lanthanum ferrite [Pm-3m] by GGA-PBEsol → net magnetization 0.54 μB per atom [measured: LaFeO3 (orthorhombic perovskite, Pnma): saturation moment per atom 0.0088 μB (single crystal, in a saturating field, weak ferromagnetic moment of canted antiferromagnet)]
cubic calcium manganite, at 7.5 GPa by GGA-PBE → net magnetization 0.00 μB per atom
L12 Ni$_3$Mn [Pm-3m], +0.5% biaxial strain in the (111) plane by GGA-PBEsol → net magnetization 1.14 μB per atom [measured: unstrained Ni3Mn (Cu3Au type, Pm-3m): saturation moment per atom 1.1 μB (0 K, ordered)]
CuVOSe [Pmm2] by GGA-PBEsol → net magnetization 0.42 μB per atom
Fe$_6$SnGe$_2$Si$_3$ [P3m1] by GGA-PBEsol → net magnetization 0.52 μB per atom
chromium(II) sulfide [P6$_3$/mmc] by HSE06 → net magnetization 0.00 μB per atom
FeCrSi2 [P21], +3% uniaxial strain along [100], other dimensions held by GGA-PBE → net magnetization 0.35 μB per atom
Hf$_2$CrN$_3$ [C2/m], C2/m order by r²SCAN → net magnetization 0.30 μB per atom
NiHfF$_6$ [Fm-3m] by r²SCAN → net magnetization 0.25 μB per atom
CoCr$_2$As$_2$O$_{10}$ [P2$_1$/c] by PBE+U → net magnetization 0.07 μB per atom
VTa$_2$NbO$_8$ [Pm] by r²SCAN → net magnetization 0.24 μB per atom
BiFe₂O₆Ti [R3] by PBE+U → net magnetization 0.10 μB per atom
CsRb2NiF6 [R-3] by r²SCAN → net magnetization 0.10 μB per atom
Na4RuIrO6 [C2] by LAK → net magnetization 0.25 μB per atom
Li4TaCo3O8 [R-3m] by PBE+U → net magnetization 0.62 μB per atom
Fe$_3$Pt$_2$Co$_3$ [P-4m2] by LAK → net magnetization 1.93 μB per atom
Ni2Bi3O7 [Cmc21] by r²SCAN → net magnetization 0.00 μB per atom
VSnS4 [P-3m1], +2% uniaxial strain along [1-100], other dimensions held by LDA → net magnetization 0.17 μB per atom
Fe$_5$Ni [Cmmm] by r²SCAN → net magnetization 2.28 μB per atom
Cs$_2$SrCo$_2$F$_8$ [R-3m] by r²SCAN → net magnetization 0.46 μB per atom
VFe [Pm-3m], -1.5% biaxial strain in the (001) plane by r²SCAN (remark: doubtful) → net magnetization 0.39 μB per atom [measured: unstrained VFe (CuZn type, Pm-3m): saturation moment per atom 0.49 μB (0 K, ordered state)]
Fe$_3$Co$_4$Ni [Amm2] by LDA → net magnetization 1.74 μB per atom
GeCrTe$_3$, sheet, +2.4% biaxial strain in its plane by LDA → net magnetization 0.60 μB per atom
Zr3Fe3Ge2Si10 [P2] by GGA-PBE → net magnetization 0.15 μB per atom
Mn$_2$Se$_3$ [R-3c], on the lattice of Mn2S3 by HSE06 → net magnetization 0.00 μB per atom
CaFeSi$_2$O$_6$ hedenbergite by r²SCAN → net magnetization 0.40 μB per atom
Au₂BaMn [P4/mmm] by GGA-PBE → net magnetization 1.05 μB per atom
TaTiSi [F-43m] by GGA-PBEsol → net magnetization 0.79 μB per atom
sodium ferrite [C2/m] by r2SCAN+rVV10 (remark: doubtful) → net magnetization 0.00 μB per atom [measured: NaFeO2 (R-3m): saturation moment per atom 1.25 μB (in a saturating field, pulsed-field magnetization to 25 T)]
antiperovskite Co$_3$SnC [Pm-3m] by r²SCAN → net magnetization 0.59 μB per atom
manganese phosphorus trisulfide [C2/m] by PBE+D2 → net magnetization 0.00 μB per atom
HfVN$_2$ [P4/mmm] by LAK → net magnetization 0.52 μB per atom